Simulation summary

r2SCAN+rVV10 run on Ca2AsI (R-3m, rhombohedral) finished: average volume per atom = 30.4 Å^3/atom [experiment: volume = 31.10 Å³/atom (diffraction)]